| formula | space group | system | functional | remark | mean atomic volume [Å3/atom] | measured |
|---|---|---|---|---|---|---|
| Al2In2N2PAs | P1, triclinic | - | CHGNet 0.3.0 (machine-learned potential) | - | 18.2 | - |
| W2RuPt | Pmmm, orthorhombic | - | HSE | - | 14.8 | - |
| Sn2Ge2STe3 | R3m, rhombohedral | - | LDA | - | 26.2 | - |
| MgSc2Hf | P4/mmm, tetragonal | - | SCAN | - | 23.0 | - |
| Ga3AlN3As | Pm, monoclinic | - | HSE | - | 13.5 | - |
| Ga4Al2N4SbP | Cm | +1.5% biaxial strain in the (100) plane | HSE | - | 14.9 | - |
| Mg3Hg2ZnS6 | P3m1, trigonal | - | MS0 | - | 23.3 | - |
| NbSbP2O10 | P4mm, tetragonal | biaxial ε∥ = -0.8%, (001) plane | r²SCAN | - | 11.5 | - |
| LaPd2Si | R-3m, rhombohedral | - | r²SCAN | - | 20.1 | - |
| Fe2MnPd | Cmmm, orthorhombic | - | GGA-PBEsol | not the ground state | 12.5 | - |
| Ca2RhNiZn | Imm2, orthorhombic | at 9 gigapascals | r2SCAN+rVV10 | - | 17.4 | - |
| KBrF6 | R-3 | - | PET-MAD-S 1.6 (machine-learned potential) | - | 14.5 | - |
| WMoSi2C4 | P3m1, trigonal | - | WC | - | 11.6 | - |
| WZ GaAs | - | biaxial ε∥ = -1%, (11-20) plane | MS1 | - | 22.8 | unstrained GaAs (F-43m): volume 22.59 Å³/atom (diffraction) |
| Ca3Cu2Zn2P4 | P-3m1, trigonal | uniaxial [0001] strain of -4.5% | r²SCAN | - | 18.1 | unstrained Ca3Cu2Zn2P4 (P-3m1): volume 18.71 Å³/atom (diffraction) |
| InGa3TeSeS2 | Cm | - | r2SCAN+D3(BJ) | - | 26.2 | - |
| GaO | Immm, orthorhombic | - | revTPSS | - | 13.6 | - |
| D022 VNi3 | I4/mmm, tetragonal | - | OFR2 | - | 10.8 | volume 11.14 Å³/atom (diffraction) |
| YNiSb | F-43m | - | GGA-PBEsol | - | 20.5 | volume 20.96 Å³/atom (diffraction) |
| cubic ZrN | - | biaxial ε∥ = -2.4%, (111) plane | r2SCAN-L | - | 11.8 | unstrained ZrN (Fm-3m): volume 11.99 Å³/atom (diffraction) |
| ScInN2 | C2/m, monoclinic | - | GGA-PBEsol | - | 11.9 | - |
| In6SeS3 | Pm, monoclinic | - | PET-OMAD-S (machine-learned potential) | - | 24.2 | - |
| Sr2MgAl | P4mm, tetragonal | - | GGA-PBEsol | - | 33.6 | - |
| Y2PdGa | P4/mmm, tetragonal | - | MS2 | - | 21.9 | - |
| ScBiO4 | Cmmm | - | LDA | - | 12.7 | - |
| rock-salt MgSe | - | - | vdW-DF3-opt1 | - | 20.1 | - |
| Sc2CdGa3 | P3m1 | - | r2SCAN+SOC | - | 18.7 | - |
| BaSnV2O8 | P-3m1, trigonal | - | GGA-PBEsol | - | 16.2 | - |
| Zr2RuIn | P4/mmm, tetragonal | at 4 gigapascals | TPSS | - | 19.2 | - |
| Ta4ZnC2P | P-6m2, hexagonal | - | GGA-PBEsol | - | 13.7 | - |
| InAlPAs | Pmm2, orthorhombic | biaxial ε∥ = -2.4%, (010) plane | BEEF-vdW | - | 24.2 | - |
| Sr2GeO4 | Ama2 | - | SevenNet-l3i5 (machine-learned potential) | - | 16.1 | - |